formula; symmetry; system; theory; remark; result; expt.
RuNi4Al5; P4/mmm; (101) surface, 11.4 Å film; OFR2; -; work function φ 4.3 eV; -
Cs2Mn3Te4; Ibam; neutral tellurium vacancy, 36-atom cell, from the pure elements; DFT (PBEsol); "not the ground state; doubtful: it relaxed to a cell whose proportions differ from the given one's by over 8%"; ΔE_f 2.8 eV; -
Al2Ga5InP8; Pm; neutral aluminum-on-gallium antisite (site 1 of 5), 32-atom cell, from the pure elements; optB88-vdW; doubtful: it includes the strain energy of another functional's geometry; ΔE_f -0.8 eV; -
B2Fe5Hf; Immm; nickel dopant on an iron site (9-fold site), 1 in 15; DFT (PBEsol); -; "electronic density of states near the Fermi level (within about 0.4 eV) 0.735 states/eV per atom; spin polarisation in the vicinity of the Fermi level -24.78 %; net μ_spin per cell 24.18 μB; maximum local spin moment 1.807 μB"; -
Pd7In3; C2/m; (110) surface, 7.8 Å film; DFT (r2SCAN); -; work function φ 4.5 eV; -
Al4N5Sc; I-4m2; neutral aluminum self-interstitial, 50-atom cell; DD-r²SCANH; -; "theoretical largest energy gap near the Fermi level 1.762 eV; theoretical occupied-unoccupied gap 1.502 eV; net μ_spin per cell 1 μB; maximum local spin moment 0.235 μB"; Al0.8Sc0.2N (alloy, P63mc): band gap = 5.0 eV (film, absorption edge from spectroscopic ellipsometry)
Hf2ZrRhAu2Al3; Amm2; neutral H interstitial, 36-atom cell; rev-vdW-DF2; -; electronic density of states near the Fermi level (within about 0.4 eV) 0.493 states/eV per atom; -
ScInSi2O7; C2; -; r²SCAN+rVV10; -; cell volume per atom 12 Å^3/atom; -
wolframite-type GaNbO4; -; molybdenum dopant on a niobium site, 1 in 8; hybrid DFT (HSE06); -; "theoretical largest energy gap near the Fermi level 2.242 eV; theoretical occupied-unoccupied gap 1.925 eV; net μ_spin per cell 1 μB; maximum local spin moment 0.568 μB"; -
Al3Ge2O14SbSr3; P321; silver dopant on a strontium site, 1 in 6; optB88-vdW; doubtful: it includes the strain energy of another functional's geometry; ΔE_sub 8.3 eV; -
HfNbPdTi; P4mm; (110) facet, 6.9 Å film; MVS; -; electronic density of states near the Fermi level (within about 0.2 eV) 1.238 states/eV per atom; -
SrMgPd2Ga; I-4m2; neutral Pd-on-Ga antisite, 25-atom cell; DFT (LDA); -; electronic density of states near the Fermi level (within about 0.4 eV) 0.420 states/eV per atom; -
CdSiSbAs; I212121; -; HSE12; -; theoretical band gap E_g 1.1 eV; -
As2CaY2; P4/mbm; (100) facet, 11.6 Å film; optB88-vdW; -; work function φ 3.2 eV; -
InSc3Zn2; P4/mmm; niobium dopant on a scandium site (8-fold site), 1 in 12; PET-OMat-S (machine-learned potential); -; ΔE_sub 1.1 eV; -
Zr2Ti2Fe2As3; Amm2; -; DFT (PBEsol); -; bulk modulus B_0 178 GPa; -
Si6VW2; C222; neutral carbon interstitial, 36-atom cell, from the pure elements; hybrid DFT (HSE06); doubtful: it includes the strain energy of another functional's geometry; ΔE_f 4.4 eV; -
Ge2NiPd2Ru; P4_2/nmc; -; DFT (PBEsol); -; bulk modulus B_0 186 GPa; -
CuSiY; P-6m2; -; hybrid DFT (HSE06); -; "electronic density of states near the Fermi level (within about 0.2 eV) 0.429 states/eV per atom; average v_F 5.254 10⁵ m/s"; -
Pb3SSeTe; P3m1; -; DFT (r2SCAN); -; "theoretical largest energy gap near the Fermi level 0.803 eV; theoretical occupied-unoccupied gap 0.803 eV"; -
Cd5HgMgTe7; P1; arsenic dopant on a tellurium site (site 5 of 7), 1 in 14; hybrid DFT (HSE06); doubtful: it includes the strain energy of another functional's geometry; ΔE_sub 1.9 eV; -
Sn4AsSeS2; P2/m; Br substituting for S (site 1 of 2), 1 in 8; OFR2; -; electronic density of states near the Fermi level (within about 0.4 eV) 0.317 states/eV per atom; -
Pb2SSe2Sn; P-3m1; -; hybrid DFT (HSE06); -; theoretical band gap E_g 0.4 eV; -
Fe3Ru3V2; R3m; -; DFT (r2SCAN); doubtful; "electronic density of states near the Fermi level (within about 0.4 eV) 0.520 states/eV per atom; spin polarisation in the vicinity of the Fermi level -10.82 %; maximum local spin moment 3.180 μB"; -